Calculated properties

Compound  Symmetry  Case  Theory  Remark  Result  expt.
MnTe2  #194  -  DFT (LDA)  not the ground state  elastic stiffness coefficient c12 20.43 GPa; elastic stiffness coefficient c13 23.26 GPa; elastic stiffness coefficient c33 46.51 GPa; elastic stiffness coefficient c44 15.55 GPa; isotropic Poisson ratio (VRH) 0.268  -
InGa3As2Sb2  #38  -  DFT (PBEsol)  -  elastic-constant Debye temperature TD 258.7 K  -
Sr4AgAs  P2/m  on the lattice of Ba4AgAs  HSE06+D3(BJ)  -  minimum optical phonon frequency ω_min at the Γ point (imaginary modes negative) 40.33 cm⁻¹  -
Y2HfN  #71  -  PET-OMat-S (machine-learned potential)  -  volume per atom 21.9 Å³ per atom  -
Al4SbAs3  #221  -  hybrid DFT (HSE06)  -  bulk modulus B0 85 GPa  -
Hf3SeS4Te  #1  -  r²SCAN+D3(BJ)  -  orientationally averaged effective hole mass (harmonic average) 0.390 m₀; highest phonon frequency at q = 0 for the cell used in the calculation 317.5 cm⁻¹; excess enthalpy over a mechanical mixture of R3 Hf3Se5Te and R3 Hf3S5Te -0.003 meV/atom  -
In4Bi3P  #215  -  PET-OMAD-S (machine-learned potential)  -  bulk modulus B0 41 GPa  -
ZnSiPSb  Cc  -1.5% biaxial strain in the (001) plane  DFT (r2SCAN)  -  minimum optical phonon frequency ω_min at the Γ point (imaginary modes negative) 76.44 cm⁻¹  -
Ca3NF3  #221  -  hybrid DFT (HSE06)  -  computed smallest valence-to-conduction band gap at the same k-point 3.261 eV  -
infinite-layer CaCuO2  -  -  DFT (r2SCAN)  without LO-TO splitting  highest optical phonon frequency at Γ 600 cm⁻¹  CaCuO2 (infinite-layer, P4/mmm): highest zone-centre phonon 573 cm⁻¹ (film, 300 K, infrared reflectivity)
AuMgBi  #166  -  DFT (PBEsol)  -  bulk modulus B0 69 GPa  -
hexagonal Sb2Te  #164  under biaxial strain of -0.75% in the (10-10) plane  rVV10  -  minimum optical phonon frequency ω_min at the Γ point (imaginary modes negative) 26.85 cm⁻¹  -
Ta5Ge  #65  -  DFT (r2SCAN)  without LO-TO splitting  highest optical phonon frequency at Γ 202 cm⁻¹  -
AgRhS2  #166  -  hybrid DFT (HSE06)  -  computed smallest valence-to-conduction band gap at the same k-point 2.218 eV; orientationally averaged effective hole mass (harmonic average) 1.375 m₀  -
Zr2TiAg  #123  -  WC  -  volume per atom 19.4 Å³ per atom  -
L12 Pt3Sn  -  under biaxial strain of +0.5% in the (111) plane  HISS+SOC  -  volume per atom 16.0 Å³ per atom  unstrained Pt3Sn (Pm-3m): volume 16.00 Å³/atom (diffraction)
TaGaF6  #225  -  WC  -  ΔHf -2.84 eV per atom  -
In2AlGaB2Sb6  P1  -  DFT (PBEsol)  -  minimum optical phonon frequency ω_min at the Γ point (imaginary modes negative) 40.51 cm⁻¹  -
Cu2CrS4  #111  under biaxial strain of -1% in the (001) plane  r²SCAN+rVV10  -  cell parameter a 5.155 Å; unit-cell edge length c 5.152 Å; mass density 3.728 g/cm^3; ⟨dNN⟩ 2.157 Å; minimum first-shell coordination distance d_min of Cr 2.124 Å; longest Cr–neighbour distance in the first coordination sphere 2.124 Å  -
LiMgBi  #186  -  DFT (r2SCAN)  -  volume per atom 25.8 Å³ per atom  -
La2Co4Si3Ge  Amm2  -  DFT (PBEsol)  doubtful: it relaxed to a cell whose proportions differ from the given one's by over 8%  ΔHf -0.74 eV per atom  -
VMoF6  #148  -  HISS  -  minimum optical phonon frequency ω_min at the Γ point (imaginary modes negative) 96.89 cm⁻¹  -
low quartz (SiO2)  -  +6.75% shear deformation between [1-100] and [0001]  HSE06+BSE  -  exciton binding energy (lowest direct state) 1.200 eV; refractive index at 589 nm including excitonic effects 1.600  unstrained SiO2 (quartz, P3121): refractive index 1.553 (at 589.3 nm, 293 K); unstrained SiO2 (α-quartz, P3121): exciton binding energy 0.6 eV (single crystal, approximate, absorption edge minus first exciton peak)
ZnV4GaC2  P-6m2  -  DFT (r2SCAN)  -  DOS within ~0.2 eV of EF 0.510 states/eV per atom  -
PdCu2  #164  -  RPA@r²SCAN  -  ΔHf -0.07 eV per atom  -
Ti3Ta2NbV3Ru3  #35  -  r²SCAN+rVV10  -  DOS within ~0.4 eV of EF 0.902 states/eV per atom  -
CuAl2-type Fe2B  -  under an applied pressure of 8 GPa  HSE12s  -  DOS within ~0.2 eV of EF 0.257 states/eV per atom; spin polarisation near the Fermi level -39.56 %; largest local spin magnetic moment μ_spin 3.223 Bohr magnetons  Fe2B (tetragonal CuAl2-type, I4/mcm) at ambient pressure: ordered moment 1.9 μB (for Fe)
NaFeO6Br  #149  in the unit cell of NaFeO6I  LDA+U  -  largest local spin magnetic moment μ_spin 2.058 Bohr magnetons  -
MnFe3Au2C2  #6  -  DFT (r2SCAN)  -  average nearest-neighbor distance around Mn (CN = 3) 1.983 Å; average nearest-neighbor distance around Fe (CN = 3) 1.935 Å  -
CsNa4CuO2Se  #123  -  DFT (LDA)  -  ΔHf -1.10 eV per atom  -
CdMnP  #129  -  SOGGA  -  ΔHf -0.24 eV per atom  -
MgZr4InC2  #187  -  DFT (PBEsol)  without LO-TO splitting  highest optical phonon frequency at Γ 581 cm⁻¹  -